Q: What does HSE06 give for Ba₃Cu₂Sc₂O₅Se₂ in I4/mmm?
A: The theoretical min. direct gap is 2.80 eV and the theoretical band-gap energy (incl. SOC) is 2.71 eV.
As measured, it has a band gap of 3.09 eV (powder, diffuse reflectance).

Q: What does r2SCAN give for the (100) surface of TiTaMo4 in Cmmm?
A: The E_surf is 2.9 J m-2.

Task: estimate the r2SCAN result for Ca₆Nb₂₁C₂₆ in Fm3̄m.
Answer: theoretical density 6.50 g/cc, formation energy ΔEcp relative to the most competing phases 158 meV/atom, E_coh 6.95 eV per atom and DOS(EF) 0.28 per eV per atom

Q: What does r2SCAN give for Hf₃₁RuO₆₄ in Cm?
A: The total magnetic moment per atom is 0.0 Bohr magnetons per atom.

Q: What does r2SCAN+U, scaled to measurement give for Ca4Nb2O9 in P-3c1?
A: The r2SCAN+U-derived photon energy of Mn(II) emission is 1.91 eV.

Task: estimate the learned potential, on a structure that it relaxed and DFT didn't result for NaHf₃N₄(0001) surface in R3̄m (slab: large).
Answer: CO adsorption energy from a machine learning potential (structure relaxed with that potential, not DFT) -0.26 eV

Q: What does r2SCAN+rVV10 give for Cd in P6₃/mmc?
A: The atomic volume is 21 Å^3/atom.

Task: estimate the r2SCAN+rVV10 result for LiHg₂InTe₄(001) surface in I4̄2m.
Answer: E_surf 0.2 J m-2

Q: What does DD-r2SCANH with spin-orbit coupling give for behierite (TaBO₄)?
A: The theoretical E_gap is 6.0 eV.

Task: estimate the HSE06+D3 result for Ba₃Ag(PF₆)₈ in Amm2 (remark: the magnetic order is undecided).
Answer: maximum local magnetic moment 0.64 μ_B and saturation magnetic polarisation Js 0.01 T

Q: What does r2SCAN+U+rVV10 give for α-CuV₂O₆(010) surface?
A: The E_surf is 1.0 J m-2.

Q: What does HSE06 give for Zn₃N₂ in R3̄m?
A: The theoretical min. direct gap is 1.32 eV.
As measured, Zn3N2 (cubic anti-bixbyite, Ia-3) has a band gap of 1.15 eV (film, optical transmittance and reflectance).

Task: estimate the r2SCAN result for Bi4O7 in P-1.
Answer: heat of formation -1.2 eV per atom

Task: estimate the RPBE result for orthorhombic PtSi(101) surface in Pnma.
Answer: CO adsorption energy (RPBE) -1.20 eV

Q: What does PBEsol give for Zr2Pt7Au in Amm2?
A: The shear modulus is 96 GPa and the tensile modulus is 254 GPa.

Q: What does r2SCAN give for Be₃BN₃ in P6₃/mmc?
A: The incompressibility is 188 GPa.